crystal; symmetry; system; functional; remark; result; lab value
HfZr3O8; Immm; on the lattice of HfTi3O8; HSE06 hybrid DFT; -; calculated Eg 5.6 eV; -
face-centered cubic titanium; -; -; DFT (PBE); -; average volume per atom 17 A^3/atom; Ti (P63/mmc): volume 17.64 Å³/atom (diffraction)
GeSi4C5; P3m1; -0.5% biaxial strain in the (0001) plane; DFT (PBEsol); -; "orientationally averaged effective hole mass (harmonic average) 0.559 m_e; strain energy Es 0.917 meV per atom; average in-plane normal stress (+ tensile, − compressive) -2.813 GPa"; -
CaHfRu4Ge4; C2/m; +2.4% shear strain between [001] and [010]; DFT (PBEsol); -; calculated Eg 0.0 eV; -
TaNbW5Mo; R3m; -; SevenNet-l3i5 (machine-learned potential); -; compression modulus 271 GPa; -
AgInBi2; P-6m2; -; SCAN; doubtful; DOS near EF (about ±0.2 eV) 0.532 states/eV per atom; -
Fe3C2; I4/mmm; +1% biaxial strain in the (001) plane; DFT (PBE); -; magnetic moment 0.8 μ_B/atom; -
Cd5Be3Te8; Cm; -; DFT (PBE); -; average volume per atom 31 A^3/atom; -
Li2BaTa2O7; I4/mmm; -; MACE-MPA-0+D3(BJ) (machine-learned potential); -; enthalpy of formation -3.0 eV/atom; -
ZnSnPAs; I212121; -; GLLB-SC; -; calculated Eg 0.6 eV; -
gallium nitride; P-6m2; -; GW (G0W0 from PBE); -; calculated smallest direct gap 2.737 eV; GaN (hexagonal, P63mc): band gap 3.4 eV
In2Ga2SSe3; P3m1; -; MACE-MPA-0+D3(BJ) (machine-learned potential); -; compression modulus 22 GPa; -
Pb4As; I4/mmm; +3% shear strain between [100] and [001]; DFT-LDA; -; "DOS near EF (about ±0.2 eV) 0.490 states/eV per atom; strain energy Es 1.470 meV per atom; τ 0.632 GPa"; -
W3HfSe6Te2; P3m1; -; r2SCAN meta-GGA; -; DOS near EF (about ±0.4 eV) 0.104 states/eV per atom; -
Mo6Cu7; R-3m; -; DFT (PBE); doubtful: it includes the strain energy of another functional's geometry; enthalpy of formation 0.2 eV/atom; -
MgZnO2; P-6m2; -1% biaxial strain in the (10-10) plane; HSE06@PBE; -; calculated Eg 3.0 eV; Mg0.5Zn0.5O (alloy): band gap 4.5 eV (film)
face-centered cubic silver; -; -; DFT (PBEsol); -; compression modulus 119 GPa; bulk modulus 103.6 GPa
LiAg3Cl2Br2; P4mm; -; GFN1-xTB (tight binding); -; orientationally averaged effective hole mass (harmonic average) 0.642 m_e; -
TaFeB; P-62m; -; DFT (PBEsol); -; enthalpy of formation -0.7 eV/atom; -
SnPbHf2O6; Amm2; -1% biaxial strain in the (010) plane; r2SCAN meta-GGA; -; average volume per atom 14 A^3/atom; -
LiCu3Al4O8; C2; -0.5% biaxial strain in the (010) plane; DFT (PBEsol); -; "cell length a 7.412 Å; unit-cell parameter b 7.608 Å; unit-cell parameter c 6.362 Å; density 4.013 g/cm³; mean nearest-neighbour distance 1.802 Å; shortest bond length from Cu to its first coordination sphere 1.896 Å"; -
NiCl2; -; sheet; r2SCAN meta-GGA; -; highest spin moment of any atom 1.600 μB; -
Pb4SSeTe2; R3m; -; PET-OMAD-S (machine-learned potential); -; average volume per atom 31 A^3/atom; -
ScFeCl6; -; freestanding sheet, +1% biaxial strain in its plane; rSCAN; -; highest spin moment of any atom 3.955 μB; -